DFT results

orthorhombic CN₂Ta₃ (Amm2, orthorhombic), +2.4% uniaxial strain along [100], other dimensions held | PBE (remark: doubtful: the average over energy may be far from the value at the Fermi level itself, and can even change the other way) | mean density of states in a window of roughly ±0.2 eV centred on E_F: 0.228 states/eV per atom
trigonal BrMg₂P (P3m1, trigonal), -3.6% biaxial strain in the (0001) plane | HSE06@PBE | calculated lowest direct bandgap: 2.310 eV
tetragonal AsNb (I4₁md, tetragonal) | PBEsol (remark: without LO-TO splitting) | maximum zone-center phonon frequency (no LO-TO splitting): 272 cm-1; vs measured: highest zone-centre phonon 268.2 cm⁻¹ (non-centrosymmetric body-centred tetragonal (AsNb type), single crystal, 300 K, polarized micro-Raman)
orthorhombic Au₂CdLiPt₄ (Pmmm, orthorhombic) | PBE | mean density of states in a window of roughly ±0.2 eV centred on E_F: 0.485 states/eV per atom | isotropic shear modulus μ (Hill approximation): 41.50 GPa | Hill-averaged Young's modulus: 114.2 GPa
cubic CsPbBr3 (Pm-3m), +4.5% shear strain between [110] and [001] | CHGNet 0.3.0+D3(BJ) (machine-learned potential) (remark: without LO-TO splitting) | maximum zone-center phonon frequency (no LO-TO splitting): 118 cm-1
SiO2 (C2221), +3% uniaxial strain along [001], other dimensions held | HSE06@PBE | calculated lowest direct bandgap: 7.442 eV; vs measured: unstrained SiO2 (P42/mnm): optical gap 8.75 eV (single crystal, 290 K, optical absorption threshold)
orthorhombic Al₈Co₃Ir₅ (Amm2, orthorhombic), -1% biaxial strain in the (100) plane | LDA | largest Co–ligand distance in the first coordination shell: 2.957 angstrom | strain perpendicular to the (100) plane: 0.992 %
rhombohedral AlN₂Sc (R3̄m, rhombohedral), +0.5% biaxial strain in the (10-10) plane | rev-vdW-DF2 (remark: doubtful) | CBM effective mass: 0.37 m0
rhombohedral S₈Sn₃Zr (R3̄m, rhombohedral), +3% biaxial strain in the (0001) plane | PBE0@PBE | calculated lowest direct bandgap: 2.071 eV
trigonal AlGaN₂ (P3m1, trigonal), +1.5% biaxial strain in the (0001) plane | B3LYP | calculated lowest direct bandgap: 4.410 eV
orthorhombic AgO₂ (Cmcm, orthorhombic) | PBE (remark: doubtful: it includes the strain energy of another functional's geometry) | formation energy from the elements: 0.42 eV per atom
cubic GeTi (F4̄3m, cubic) | HSEsol | calculated band gap: 0.63 eV
orthorhombic B₂Fe₃Ni (Fmm2, orthorhombic) | PBEsol | volume: 8.7 Å3/atom
trigonal AlInN₃Sc (P3m1, trigonal) | PBE | CBM effective mass: 0.53 m0
rhombohedral N₅Nb₄Zr (R3̄m, rhombohedral) | PBE | mean density of states in a window of roughly ±0.2 eV centred on E_F: 0.464 states/eV per atom
monoclinic NbPt₃S₆Se₂ (P2/m, monoclinic), -1% biaxial strain in the (100) plane | PBE+D3(BJ) | volume: 18.6 Å3/atom
HfNbN2 (Ama2) | PBE | mean density of states in a window of roughly ±0.4 eV centred on E_F: 0.369 states/eV per atom | relative energy E_rel (reference: P6̄m2 ordering): -12.22 meV/atom
gaspéite (CNiO₃) | r2SCAN | largest single-site spin moment (m_max): 1.700 μB; vs measured: ordered moment 1.9 μB (for Ni, at 4.5 K, by neutron diffraction, on a powder)
tetragonal Ca₂O₆ScV (I4/m, tetragonal), -1% biaxial strain in the (001) plane | r2SCAN+rVV10 | volume: 11.2 Å3/atom
orthorhombic BaO₃Ti, +1% biaxial strain in the (001) plane | rigid-ion Morse (force field) (remark: doubtful) | volume: 13.0 Å3/atom; vs measured: unstrained BaO3Ti (Amm2): volume 12.87 Å³/atom (diffraction)
monoclinic BiPb₂S₆Sb (C2/m, monoclinic) | PBE (remark: doubtful) | mean density of states in a window of roughly ±0.2 eV centred on E_F: 0.188 states/eV per atom
GeZrSi2O8 (I-4m2) | PBE | wavenumber of the lowest-lying optical phonon at the Brillouin zone centre (negative if imaginary): -64.96 cm-1
rhombohedral Ag₃CoCu₂Sn₂ (R3m, rhombohedral) | PBEsol | formation energy from the elements: 0.18 eV per atom
orthorhombic BiO₆Pb₂Sc (Amm2, orthorhombic) | PBE | volume: 15.2 Å3/atom